Simulation summary

## Na2WO4 (sodium tungsten oxide) in #63
r2SCAN meta-GGA results
computed minimum vertical band gap: 5.317 eV

## Cu2MnGaSe4 (copper manganese gallium selenide) in #82, +0.8% biaxial strain in the (001) plane
DFT (PBE) results
lattice parameter a: 5.677 Å
c-axis length: 11.25 Å
mass density: 5.199 g/cm3
avg. NN distance r_NN: 2.438 Å
minimum first-shell coordination distance d_min of Cu: 2.426 Å
first-shell Cu bond distance (max.): 2.433 Å

## NaLaTi2O6 (sodium lanthanum titanium oxide) in #121
DFT (PBEsol) results
lattice parameter a: 5.405 Å
c-axis length: 7.797 Å
mass density: 5.156 g/cm3
avg. NN distance r_NN: 2.055 Å
minimum first-shell coordination distance d_min of La: 2.461 Å
first-shell La bond distance (max.): 2.702 Å

## PbSn in I-4m2
PW91 results
remark: doubtful: it includes the strain energy of another functional's geometry
formation enthalpy: 0.1 eV per atom

## NaBiS2 (sodium bismuth sulfide) in #141, +2% biaxial strain in the (001) plane
DFT (PBEsol) results
(001) out-of-plane strain: -0.766 %

## Mn-Co-Pd compound Mn2CoPd in #123, +2% uniaxial strain along [001]
DFT (PBEsol) results
mean Fermi velocity ⟨v_F⟩: 3.274 10⁵ m/s
spin polarization around the Fermi energy: 47.90 %
maximum site-projected spin moment: 3.451 Bohr magnetons
strain energy per atom: 1.859 meV/atom
applied uniaxial stress (σ > 0 for tension): 2.318 GPa

## CSi7 in Cm, -0.75% biaxial strain in the (001) plane
Tersoff (force field) results
strain energy per atom: 1.096 meV/atom
mean biaxial stress (tension positive): -1.375 GPa

## RbNaH2O2 in #6, -2% uniaxial strain along [001]
DFT (PBE) results
atomic volume: 17 Å³/atom

## LaPt2B2C in #139
r2SCAN meta-GGA results
DOS within ~0.2 eV of E_F: 0.350 states/eV per atom

## Cd6S3SeTe2 in #156
PET-OMAD-S (machine-learned potential) results
remark: without LO-TO splitting
maximum zone-center phonon frequency (no LO-TO splitting): 284 1/cm

## W4SeS7 in #8, -1.2% biaxial strain in the (100) plane
DFT (PBE) results
orientationally averaged effective hole mass (harmonic average): 0.697 m_e

## Zr3Ge3N8 in #146
PET-MAD-S 1.6 (machine-learned potential) results
bulk elastic modulus: 123 GPa

## Ta-Nb-Mo-Al compound TaNb5Mo6Al4 in #5, +1.2% biaxial strain in the (001) plane
SevenNet-l3i5 (machine-learned potential) results
strain energy per atom: 5.246 meV/atom
mean biaxial stress (tension positive): 4.188 GPa

## CaCdNi4O8 (calcium cadmium nickel oxide) in #216
DFT-LDA results
lattice parameter a: 8.394 Å
mass density: 5.786 g/cm3
avg. NN distance r_NN: 1.958 Å

## Ta2NbN3 (tantalum niobium nitride) in #174, +0.5% biaxial strain in the (0001) plane
SevenNet-l3i5 (machine-learned potential) results
atomic volume: 12 Å³/atom

## Cd3ZnSe4 in P-43m
DFT (PBE) results
atomic volume: 28 Å³/atom

## SnBi2Se2S in #44, +0.5% uniaxial strain along [010]
DFT (PBE) results
DOS within ~0.2 eV of E_F: 0.465 states/eV per atom
strain energy per atom: 0.112 meV/atom
applied uniaxial stress (σ > 0 for tension): 0.343 GPa

## KBa2Nb3O9 (potassium barium niobium oxide) in #164
WC results
atomic volume: 13 Å³/atom

## Mg6S2Se3Te in P3m1
DFT (PBEsol) results
atomic volume: 26 Å³/atom

## rammelsbergite (NiAs2) in #58, +1.6% biaxial strain in the (001) plane
WC results
DOS within ~0.2 eV of E_F: 0.425 states/eV per atom
strain energy per atom: 4.465 meV/atom
mean biaxial stress (tension positive): 2.546 GPa

## Si7C3 in #160
PET-OMAD-S (machine-learned potential) results
atomic volume: 13 Å³/atom

## Mo2S3Se in #156
PBE0@PBE results
computed E_g: 1.8 eV
measured: Mo2S3Se (alloy, P63/mmc): optical gap = 1.79 eV (1 layer, photoluminescence)

## InGaO3 (indium gallium oxide) in #148, +2% biaxial strain in the (0001) plane
r2SCAN+rVV10 results
atomic volume: 11 Å³/atom
measured: unstrained InGaO3 (P63/mmc): volume = 11.42 Å³/atom (diffraction)

## MgZnZr2O6 in Cm
r2SCAN meta-GGA results
remark: doubtful
orientationally averaged effective hole mass (harmonic average): 4.630 m_e

## Cd4S3Se in #38, +3% uniaxial strain along [010]
HSE06 hybrid DFT results
computed minimum vertical band gap: 1.747 eV

## InGaAlAs3 (indium gallium aluminum arsenide) in #44
HSE06@PBE results
computed E_g: 1.0 eV

## Sr-Eu-Au compound SrEuAu2 in #62
PBE+U results
maximum site-projected spin moment: 6.750 Bohr magnetons

## EuSrTi2O6 (europium strontium titanium oxide) in #121, +2% biaxial strain in the (100) plane
MACE-MPA-0 (machine-learned potential) results
atomic volume: 13 Å³/atom

## Pt4GeSi3 in #36
AM05 results
atomic volume: 15 Å³/atom

## Ga2NP in P-4m2, -2.4% uniaxial strain along [100]
optB88-vdW results
atomic volume: 16 Å³/atom

## RbLi2BaSe4 (rubidium lithium barium selenide) in #107
PET-OMat-S (machine-learned potential) results
G_H: 13.88 GPa
E_Hill: 36.08 GPa
stiffness matrix element C11: 63.53 GPa
stiffness matrix element C12: 22.51 GPa
stiffness matrix element C13: 14.84 GPa
stiffness matrix element C33: 44.79 GPa

## NbWMoSi6 (niobium tungsten molybdenum silicide) in #42, +2.4% biaxial strain in the (001) plane, other dimensions held
PET-MAD-S 1.6 (machine-learned potential) results
strain energy per atom: 23.08 meV/atom
mean biaxial stress (tension positive): 10.64 GPa